Ba3Ir2O9 in R-3m, rhombohedral by r2SCAN+rVV10 => energy advantage of parallel spin alignment over the best alternative arrangement -148 meV per magnetic atom
lithiated spinel LiVO2 by r2SCAN+rVV10 => net spin moment 0.00 Bohr magnetons per atom
CaMgZnN2 in P3m1, trigonal by BEEF-vdW => net spin moment 0.00 Bohr magnetons per atom
KTaSe3 in P21, monoclinic by r2SCAN meta-GGA => formation energy -1.11 eV/atom
FeTiO3 in Immm, orthorhombic by r2SCAN+U => D_calc 4.87 g cm⁻³, ΔE vs. competing phases 117 meV per atom [measured: FeTiO3 (ilmenite, R-3): density = 4.75 g/cm³ (specific gravity of mineral)]
U3P2Se in C2/m by r2SCAN meta-GGA => cell volume per atom 23.8 Å3/atom
Rb2Mn2(TeO3)3 in R3m, rhombohedral by r2SCAN+U => highest magnetic moment on any atom 4.21 Bohr magnetons, saturation magnetic polarisation Js 0.00 T, energy advantage of parallel spin alignment over the best alternative arrangement -8 meV per magnetic atom
Sr2AuBi in Fm-3m, cubic by DFT (PBE) => formation energy -0.86 eV/atom
YTiS3 in Pnma by r2SCAN+rVV10 => highest magnetic moment on any atom 0.74 Bohr magnetons, saturation magnetic polarisation Js 0.12 T, absolute value of the spin polarization at EF 100 %, energy advantage of parallel spin alignment over the best alternative arrangement 5.8 meV per magnetic atom
Ga2(BO3)F3 in R32, rhombohedral by r2SCAN meta-GGA => high-frequency dielectric constant ε∞ (r2SCAN) 2.84
CsAlI4 in I41/amd, tetragonal by r2SCAN+rVV10 => D_calc 3.53 g cm⁻³, ΔE vs. competing phases 71 meV per atom, crystal binding energy relative to isolated atoms 2.83 eV/atom
HgPdS2 in Pnnm, orthorhombic by r2SCAN+rVV10 => D_calc 7.19 g cm⁻³, ΔE vs. competing phases 42 meV per atom, crystal binding energy relative to isolated atoms 3.15 eV/atom
tetragonal BiOI by r2SCANh => formation energy -1.02 eV/atom
Rb2Al2H3 in Pmma, orthorhombic by r2SCAN meta-GGA => net spin moment 0.00 Bohr magnetons per atom
LuCoO3 perovskite in Pnma, orthorhombic, pH: 7 by a Pourbaix diagram (r2SCAN+U, with tabulated energies of ions and oxides) => aqueous decomposition free energy ΔG_pbx at 1.23 V and pH 7 0.10 eV/atom, fraction of non-O, non-H atoms dissolved or released as gas at pH 7 and 1.23 V 50 %, volume ratio of oxygen-containing solid products to the parent phase at pH 7 and 1.23 V 0.6
Al3BO6 in P1, triclinic by r2SCAN meta-GGA => formation energy -3.06 eV/atom